Simulation summary

crystal, space group, system, theory, remark, result, observed
body-centered cubic Mo, -, -, GGA-PBE, -, length of lattice vector a 3.163 Å; ρ_calc 10.07 g/cm^3; mean nearest-neighbor separation 2.739 Å, "a = 3.146 Å (X-ray powder camera), density 10.22 g/cm³ (bcc, 293 K)"
PbTi₂SnSe₆, P4/mmm, -, GGA-PBE, doubtful, electronic DOS in a window of about ±0.2 eV centered on the Fermi energy 0.449 states/eV per atom, -
Sc₃AlN₄, R-3m, uniaxially strained by -2% along [11-20], GGA-PBEsol, -, c lattice constant 30.31 Å; ρ_calc 4.367 g/cm^3; mean nearest-neighbor separation 2.154 Å; min. Sc–1NN distance 2.197 Å; longest Sc bond length in the first coordination shell 2.225 Å; average Poisson strain 0.435 %, -
PbZr₃O₄F₆, Fm-3m, pressure: 16 GPa, GGA-PBEsol, -, lowest zone-center optical phonon frequency (negative if imaginary) 74.41 cm⁻¹, -
Al₂InN₃, P-3m1, -, DFT-LDA, -, calculated energy band gap 2.4 eV, -
hcp Co, -, -, DFT-LDA, -, electronic DOS in a window of about ±0.2 eV centered on the Fermi energy 0.845 states/eV per atom; spin polarization ratio near the Fermi energy -61.95 %; highest spin moment of any atom 1.610 μB, "ordered moment 1.71 μB (powder, for Co)"
TaOSe, Cmmm, -, GGA-PBE, -, electronic DOS in a window of about ±0.2 eV centered on the Fermi energy 0.495 states/eV per atom; Hill shear modulus 74.46 GPa; VRH-averaged elastic modulus E 192.1 GPa, -
CdGa, Pnma, -, DFT-LDA, -, electronic DOS in a window of about ±0.2 eV centered on the Fermi energy 0.355 states/eV per atom, -
PdNiSi2, Pmn21, -, r²SCAN, -, ρ_calc 6.851 g/cm^3; mean nearest-neighbor separation 2.336 Å; length of lattice vector a 3.391 Å; lattice constant b 5.387 Å; c lattice constant 5.873 Å; Pd-site bond length averaged over the 6 nearest neighbours 2.447 Å, -
In2GaBi3S9, -, sheet, GGA-PBEsol, doubtful, ionization energy 6.1 eV, -
W3MoO12, Pmmm, -, GGA-PBE, -, formation energy per atom -2.1 eV atom⁻¹, -
MoAg, Cmmm, "(001) biaxial strain, ε = -1.6%", DFT-LDA, -, atomic volume 15 Å³/atom, -
Cu₂ScGaO₄, P-3m1, -, WC, -, electron effective mass 0.47 m0, -
NaAg₃Fe₄F₁₂, Pm, -, r²SCAN, -, highest spin moment of any atom 3.690 μB, -
TaWS2Se2, P3m1, -1.2% biaxial strain in the (0001) plane, r2SCAN+D3(BJ), -, atomic volume 20 Å³/atom, -
alpha-LiGaO₂, -, uniaxially strained by +1.2% along [11-20], r²SCAN, -, E_strained − E_unstrained 1.010 meV atom⁻¹; uniaxial tensile stress (negative in compression) 3.557 GPa, -
LiCaGaAs₂, P3m1, -, GGA-PBEsol, without LO-TO splitting, maximum zone-center phonon frequency (no LO-TO splitting) 380 cm⁻¹, -
LaRe₃Si₂, P6/mmm, -, GGA-PBEsol, -, atomic volume 17 Å³/atom, -
Hf₃TiN₄, I4/mmm, "(001) biaxial strain, ε = +2.4%", DFT-LDA, -, electronic DOS in a window of about ±0.2 eV centered on the Fermi energy 0.373 states/eV per atom, -
TiSi₃O₈, C2/m, -, MACE-MPA-0 (machine-learned potential), -, atomic volume 9 Å³/atom, -
Sb2S2Te, I4/mmm, at 4.5 GPa, PBE+D3(BJ), -, atomic volume 23 Å³/atom, -
GeO₂, P6₃22, -, GGA-PBE, without LO-TO splitting, maximum zone-center phonon frequency (no LO-TO splitting) 1025 cm⁻¹, "GeO2 (rutile, P42/mnm): highest zone-centre phonon 870 cm⁻¹ (single crystal, B2g, Raman)"
O3-NaScO₂, -, "(0001) biaxial strain, ε = +3%", GGA-PBEsol, -, (0001) out-of-plane strain -1.384 %, -
Sr₂SnZrO₆, Amm2, pressure: 4 GPa, GGA-PBE, doubtful, hole effective mass mh* harmonically averaged over directions 1.341 m0, -